First-principles data

Task: estimate the DFT-PBE result for TaGe in Pm.
Answer: volume 18.1 Å³ per atom

Task: estimate the DFT-PBEsol result for MnZnO2 in #141.
Answer: volume 10.2 Å³ per atom

Task: estimate the DFT-PBE result for HfTaN2 in #123.
Answer: volume 11.2 Å³ per atom

Task: estimate the DFT-PBEsol result for ordered AlSb0.75P0.25 in #215 (+1% uniaxial strain along [111]).
Answer: volume 27.0 Å³ per atom

Q: What does SevenNet-0 (machine-learned potential) give for ordered In0.5GaAl0.5O3 in #146 (-1.2% biaxial strain in the (0001) plane)?
A: The volume is 10.3 Å³ per atom.

Task: estimate the MACE-MPA-0 (machine-learned potential) result for rhombohedral vanadium trioxide (-2% biaxial strain in the (10-10) plane).
Answer: volume 10.5 Å³ per atom
As measured, unstrained V2O3 (R-3c) has a volume of 9.86 Å³/atom (diffraction).

Task: estimate the PBE+D3(BJ) result for PbSi4C7 in #174 (+1.5% uniaxial strain along [1-100]).
Answer: volume 13.6 Å³ per atom

Task: estimate the DFT-PBE result for ordered Si0.5Ge0.5 in #187.
Answer: volume 21.9 Å³ per atom

Task: estimate the DFT-PBE result for thortveitite-type cadmium pyrovanadate (-2.4% biaxial strain in the (001) plane).
Answer: volume 14.3 Å³ per atom
In experiments on unstrained Cd2V2O7 (P-1), the volume is 12.79 Å³/atom (296 K, diffraction).

Q: What does DFT-PBEsol give for PbSn4 in I-4m2?
A: The volume is 36.3 Å³ per atom.

Task: estimate the PET-MAD-S 1.6 (machine-learned potential) result for In3GaPSb3 in Amm2.
Answer: volume 31.0 Å³ per atom

Task: estimate the PET-OMAD-S (machine-learned potential) result for Cd3SnSe3Te in #156.
Answer: volume 31.2 Å³ per atom